Calculated properties

RhSbAs (P21/c) by r2SCAN => net spin moment 0.0 μB per atom
cubic Ba₂NiReO₆ (Fm3̄m, No. 225) by r2SCAN (remark: the magnetic order is undecided) => net spin moment 0.3 μB per atom [lab value: saturation moment per atom 0.1 μB]
Zr3PbC (Pm-3m) by r²SCAN+rVV10 => net spin moment 0.0 μB per atom
tetragonal Ba₂HfS₄ (I4/mmm, No. 139) by r²SCAN+rVV10 => net spin moment 0.0 μB per atom
monoclinic LiPr₂NbO₆ (P2₁/c, No. 14) by r2SCAN (remark: 4f moments left out) => net spin moment 0.0 μB per atom
tetragonal YCuSb₂ (P4/nmm, No. 129) by r²SCAN+rVV10 => net spin moment 0.0 μB per atom
orthorhombic Cd₂ZnSe₃ (Imm2, No. 44) by r²SCAN+rVV10 => net spin moment 0.0 μB per atom
orthorhombic Sc₃Fe₄Ge₄ (Immm, No. 71) by r2SCAN => net spin moment 0.0 μB per atom
trigonal Mg₂HgTe₃ (P3m1, No. 156) by r²SCAN+rVV10 => net spin moment 0.0 μB per atom
tetragonal CoPdSi (P4/nmm, No. 129) by r2SCAN (remark: the magnetic order is undecided) => net spin moment 0.1 μB per atom
orthorhombic Cs₂SbF₅ (Cmcm, No. 63) by r²SCAN+rVV10 => net spin moment 0.0 μB per atom
orthorhombic NiFeO(PO₄) (Pnma, No. 62) by r²SCAN+U+rVV10 => net spin moment 0.0 μB per atom